Na2LiF3 (No. 71) / PW91 / calculated bandgap 6.8 eV
SrMg2N2 (No. 164), -0.8% uniaxial strain along [11-20] / r²SCAN+D4 / calculated bandgap 2.4 eV
IrPd (P4/mmm) / revPBE / calculated bandgap 0.0 eV
KZnAs (No. 187) / WC / calculated bandgap 0.3 eV
CaGe (No. 63), on the lattice of CaSi / PBE+D3(BJ) / calculated bandgap 0.0 eV
rock-salt CaS (No. 225), +0.75% biaxial strain in the (001) plane / LDA / calculated bandgap 2.0 eV [measured: unstrained CaS (Fm-3m): band gap 4.41 eV]
cubic Na2S, +3% biaxial strain in the (110) plane, other dimensions held / LDA / calculated bandgap 2.2 eV
InBr (No. 63) / GGA-PBEsol / calculated bandgap 0.6 eV [measured: band gap 2.13 eV (an indirect exciton gap, at 2 K, by wavelength-modulated absorption, on a single crystal)]
LuRu2Si2 (No. 139) / GGA-PBEsol / calculated bandgap 0.0 eV
B2 MgAg / WC / calculated bandgap 0.0 eV [measured: band gap 0 eV (metallic, no gap)]
half-Heusler LiZnP / HSE03 / calculated bandgap 1.7 eV [measured: band gap 2.04 eV (optical measurement at room temperature)]
CuZnN (No. 216) / r²SCAN+rVV10 / calculated bandgap 0.0 eV
Mg4PbSi (No. 123) / HSE / calculated bandgap 0.0 eV
B6O (No. 166), -3% biaxial strain in the (0001) plane / PBE+D3 / calculated bandgap 2.1 eV
NaSrSb (P-62m), on the lattice of NaSrAs / GGA-PBEsol / calculated bandgap 0.8 eV
Li3Ga2 (No. 166) / PBEsol+D3(BJ) / calculated bandgap 0.0 eV
cubic BAs (No. 216), -2.4% biaxial strain in the (111) plane / GW (G0W0 from PBEsol) / calculated bandgap 1.6 eV [measured: unstrained BAs (zincblende, F-43m): band gap 1.82 eV]
TiAgPt2 (P-6m2), on the lattice of TiAgAl2 / vdW-DF2 / calculated bandgap 0.0 eV
delafossite AgInO2 (R-3m), at 20 GPa / GGA-PBEsol / calculated bandgap 0.4 eV [measured: AgInO2 (3-layer polytype, R-3m) at ambient pressure: band gap 2.05 eV (powder, diffuse reflectance)]
rock-salt PbSe (Fm-3m), -0.5% biaxial strain in the (111) plane / GGA-PBE / calculated bandgap 0.4 eV [measured: unstrained PbSe (halite, Fm-3m): band gap 0.27 eV]
pyrite FeS2 (Pa-3) / GW (G0W0 from PBE) (remark: doubtful: the step to a band edge, which was taken from another method's bands, may not hold here) / calculated bandgap 0.0 eV
rutile GeO2 (No. 136), started as rutile / revPBE+D3(BJ) / calculated bandgap 1.4 eV [measured: band gap 4.68 eV (rutile, 10 K, optical absorption)]
3C-SiC (F-43m), at 15 GPa / PBE0@PBE / calculated bandgap 2.9 eV [measured: SiC (β (cubic, diamond-type), F-43m) at ambient pressure: band gap 2.2 eV]
RbLaSe2 (No. 166), on the lattice of RbLaS2 / LDA / calculated bandgap 1.8 eV
LiF, -0.5% biaxial strain in the (111) plane / PBEsol+D3(BJ) / calculated bandgap 9.1 eV [measured: unstrained LiF (rock salt, Fm-3m): band gap 13.7 eV (mostly low-temperature values)]
rock-salt SnAs, -1% uniaxial strain along [001] / r²SCAN / calculated bandgap 0.0 eV
AlAs, on the lattice of GaAs / LDA / calculated bandgap 1.3 eV [measured: unstrained AlAs (F-43m): band gap 2.16 eV (298 K)]
wurtzite ZnS (No. 186) / GGA-PBE / calculated bandgap 2.1 eV [measured: band gap 3.91 eV (2H, 2 K, gap at Gamma)]
Sr2ZnAs2 (I4/mmm) / r²SCAN / calculated bandgap 0.7 eV
AlSb, -3% uniaxial strain along [110] / GW (G0W0 from PBE) / calculated bandgap 1.4 eV [measured: unstrained AlSb (zincblende, F-43m): band gap 1.6 eV (0 K)]
zinc-blende AlP (F-43m) / B3LYP / calculated bandgap 3.1 eV [measured: band gap 2.45 eV (zincblende, 298 K, indirect)]
CaC2-type BaO2, at 2.5 GPa / HSE06@PBE / calculated bandgap 3.9 eV